4H-SiC, biaxial ε_∥ = +2.4%, (0001) plane; GGA-PBE (remark: without LO-TO splitting); highest Γ-point phonon frequency 874 cm-1 [experiment: unstrained SiC (3-layer polytype, F-43m): highest zone-centre phonon 795 cm⁻¹ (Raman)]
normal spinel Ga2MgO4, pressurized to 1.5 GPa; GGA-PBEsol (remark: without LO-TO splitting); highest Γ-point phonon frequency 691 cm-1 [experiment: Ga2MgO4 (alloy, Fd-3m) at ambient pressure: highest zone-centre phonon 744 cm⁻¹ (Raman)]
Y2ScGaN4 (P2/m); r²SCAN (remark: without LO-TO splitting); highest Γ-point phonon frequency 631 cm-1
LaB6 (Pm-3m), on the lattice of CaB6; GGA-PBEsol (remark: doubtful; without LO-TO splitting); highest Γ-point phonon frequency 1292 cm-1 [experiment: unstrained LaB6 (Pm-3m): highest zone-centre phonon 1258 cm⁻¹ (A1g, highest Raman-active mode, Raman scattering)]